First-principles data

Within r²SCAN+D3, EuB6 in Pm-3m is found to have a compression modulus of 161 GPa. In experiments on it, the bulk modulus is 139 GPa (powder, 295 K, synchrotron X-ray diffraction to 30 GPa in neon).

Within PBE0, NaYbS2 in No. 166 is found to have a calculated VBM–CBM gap of 3.02 eV. Measurements on NaYbS2 (R-3m) find a band gap of 2.7 eV (optical absorption).

LaNi12B6 in Cmc21 was studied in r²SCAN, where its crystal cohesive energy equals 5.51 eV atom⁻¹.

monoclinic indium orthoniobate (on the r2SCAN structure) was studied in AFQMC (remark: in a supercell of 12 atoms, carried to the infinite crystal by the RPA), where its mean atomic volume equals 11.9 Å³ per atom. When InNbO4 (P2/c) is measured, the volume is 11.96 Å³/atom (diffraction).